1. Sr4CaO5 (110) surface (I4/m, #87), 22.6 Å slab: PBEsol (remark: doubtful: two programs disagree under PBEsol) E_vac − E_CBM 1.04 eV
2. RuCo2Ag (11-20) surface (P3m1, #156), 6.6 Å slab: LDA D(E) averaged from about 0.2 eV below to about 0.2 eV above EF 1.311 states/eV per atom, near-EF spin polarization -27.77 %, largest local spin magnetic moment μ_spin 1.827 μ_B
3. Cu8As (110) surface (I4/mmm, #139), 10.8 Å slab: PBEsol work function φ 4.74 eV
4. ScPt5Pd2 (C2/m, #12), point defect Ni_Pt (next to 8 Pt and 4 Sc), 1/20 substitution: r2SCAN energy of substitution 0.41 eV
5. ScSe2 (P-1, #2): SCAN+rVV10 conduction-band effective mass 0.50 mₑ
6. Ag8In2Sn (001) surface (C2/m, #12), 12.7 Å slab: HSE06 calculated E_gap 0.00 eV
7. Hf2Ni2AlSb (Fdd2), Zr substituting for Hf, 1 in 8: PET-MAD-S 1.6 (machine-learned potential) energy of substitution -0.19 eV
8. γ-InSe (R3m, #160): HSE06+D3(BJ) calculated largest gap near EF 1.191 eV, calculated energy separation between the highest filled and lowest empty states 1.191 eV; vs experiment: band gap 1.35 eV (at an unstated temperature, from exciton peaks in transmission)
9. TiMo3 (010) surface (P21/m, #11), 6.6 Å slab: LDA (remark: doubtful: it includes the strain energy of another functional's geometry) surface formation energy 3.19 J/m2
10. TaW3B4 (Cm): RPA@r2SCAN excess enthalpy over a mechanical mixture of Cmcm WB and Cmcm TaB -11.85 meV/atom
11. V4GeSiN2 (11-20) surface (P-6m2, #187), 4.4 Å slab: r2SCAN+D3(BJ)-ATM+SOC work function φ 4.03 eV
12. BaInP (110) surface (P4/nmm, #129), 9.6 Å slab: PBEsol surface formation energy 0.32 J/m2
13. V3Ru2Fe2 (R-3m, #166): MVS (remark: doubtful) net magnetization 0.49 Bohr magnetons per atom
14. Ca2In3 (100) surface (Fdd2, #43), 8.1 Å slab: MS-PBEl (remark: doubtful: it includes the strain energy of another functional's geometry) surface formation energy 0.67 J/m2
15. La10Ge3As3 (P-62m, #189), point defect Si_Ge, 1/6 substitution: HSE06 D(E) averaged from about 0.4 eV below to about 0.4 eV above EF 0.749 states/eV per atom
16. Zr7C2N5 (C2/m, #12), neutral point defect H_i, 42-atom supercell, referenced to the pure elements: r2SCAN E_f 1.20 eV